Simulation summary

| compound | symmetry | case | functional | result | expt. |
|---|---|---|---|---|---|
| YPt2Si | Pnma | - | PBE, from the Fermi surface | direction-averaged plasma frequency 2.80 eV | - |
| RbKO | F-43m | - | PBEsol | high-frequency dielectric constant 3.40; wavenumber of the lowest optical phonon at the Γ point 130 cm-1; highest zone-centre phonon wavenumber with the longitudinal-optical (LO) correction 314 cm-1; K vibrational wavenumber (in phase with its own images) 122 cm-1 | - |
| NbBi4 | P4/mcc | - | r2SCAN+rVV10 | density 10.29 g/cm³; E_compound − E_competing phases 8 meV/atom; atomisation energy per atom 3.40 eV atom⁻¹; density of states at the Fermi level 0.44 per eV per atom | - |
| TlLa5Te8 | I-4 | - | r²SCAN | formation energy per atom -1.73 eV atom⁻¹ | - |
| Li2MnSn | F-43m | - | r²SCAN | V/N 17.6 Å³ per atom | - |
| C15 HfW2 | - | - | PBEsol | electron-phonon-coupling-weighted log-average phonon energy 16.4 meV; product λ⟨ω²⟩ of EPC constant and mean square phonon frequency 69 meV² | - |
| elpasolite-type K2NaGaF6 | Fm-3m | - | r2SCAN, of the electrons alone, at long wavelengths | birefringence 0.000; refractive index 1.420 | - |
| K2Bi2Ta2WO12 | Pc | no spin | r²SCAN | V/N 13.5 Å³ per atom | - |
| LuRh2B2 | I4/mmm | wavelength: 633, thickness: 10 | PBEsol | minimum principal-axis plasma energy ħω_p,min 4.91 eV; Ep,mid/Ep,max of the three principal plasma energies 0.69; optical reflectance for 633 nm light 55 %; plasmonic figure of merit −ε′/ε″ at 633 nm 0.00; lightness in CIE L*a*b* colour space 79; CIE a* -3 | - |
| rutile-type zirconium(IV) oxide | - | - | rev-vdW-DF2 | V/N 12.9 Å³ per atom | ZrO2 (P21/c): volume 11.74 Å³/atom (diffraction) |
| PdAuAl | P4/mmm | - | r²SCAN | formation energy per atom -0.54 eV atom⁻¹ | - |
| MoGeSi | P4/nmm | - | PBEsol | electron-phonon resistivity at 300 K 14.5 micro-ohm cm | - |